Simulation summary

[r2SCAN meta-GGA] PrThN2 (space group P4/mmm): elongation of the Wulff polyhedron = 1, flatness of the minimum-surface-energy crystal shape = 1.02, area fraction of the dominant facet family in the Wulff shape = 59 %, ⟨γ⟩_Wulff = 1.06 J/m^2, nanoparticle formation energy (size 5 nm) = -1.485 eV per atom, Wadell sphericity of the Wulff polyhedron = 0.83
[r2SCAN meta-GGA] hexagonal PdCo3 (space group P6_3/mmc, No. 194), dilute Nb impurity: E_sol(Nb) = 0.02 eV, ΔH_sol(Nb) at saturation = 2.41 eV, volume change per Nb solute atom = 7.2 Å³
[r2SCAN meta-GGA] trigonal Co24U16Si7 (space group P-3m1, No. 164), spin polarisation off: atomic volume = 13.9 Å³ per atom
[r²SCAN+rVV10] trigonal Zn2MgP2 (space group P-3m1, No. 164): atomic volume = 17.1 Å³ per atom
[r2SCAN meta-GGA] orthorhombic Fe2CaB6 (space group Immm, No. 71): shear elastic modulus = 163 GPa, elastic modulus (E) = 386 GPa
[r²SCAN-L] cubic Ba4NaSb3O12 (space group Im-3m, No. 229), element: O: average σ_iso(¹⁷O) = 18 ppm, intersite ¹⁷O chemical shielding spread = 14 ppm
[r2SCAN meta-GGA] monoclinic MgNa2SiO4 (space group Pc, No. 7): atomic volume = 12.5 Å³ per atom [measured: volume = 12.65 Å³/atom (diffraction)]
[r2SCAN meta-GGA] cubic TaZr3N4 (space group Pm-3m, No. 221): net spin moment = 0.00 μB per atom
[r2SCAN meta-GGA] monoclinic Ba5Sb2O2(10-1) surface (space group Cc, No. 9) (remark: perhaps lowered by a distortion): surface energy γ = 0.52 J/m^2
[r2SCAN meta-GGA] rhombohedral CoV3Ta2 (space group R-3m, No. 166), spin polarisation off: atomic volume = 14.3 Å³ per atom
[HSE06 hybrid DFT] holmium gallium garnet (HoGG) (remark: 4f levels left out): calculated direct band gap = 5.31 eV
[the study of doping limits (r²SCAN+rVV10, against HSE06's band edges)] Sc4C3 (space group I-43d): n-type doping limit (E_CBM − E_F) = -0.33 eV, p-type pinning level E_pin − E_VBM = -0.50 eV
[r2SCAN meta-GGA] Ca5Sn3O (space group I4/mcm): atomic volume = 28.1 Å³ per atom
[r²SCAN+D4] triclinic Te2O3F2 (space group P-1, No. 2): net spin moment = 0.00 μB per atom
[r²SCAN+U] trigonal Ni3Sr4O9 (space group P321, No. 150): atomic volume = 12.5 Å³ per atom
[r²SCAN+rVV10] Zn2Sn2As3N (space group C2): elongation of the Wulff polyhedron = 1.03, flatness of the minimum-surface-energy crystal shape = 1.092, area fraction of the dominant facet family in the Wulff shape = 22 %, ⟨γ⟩_Wulff = 0.83 J/m^2, nanoparticle formation energy (size 5 nm) = 0.003 eV per atom, Wadell sphericity of the Wulff polyhedron = 0.95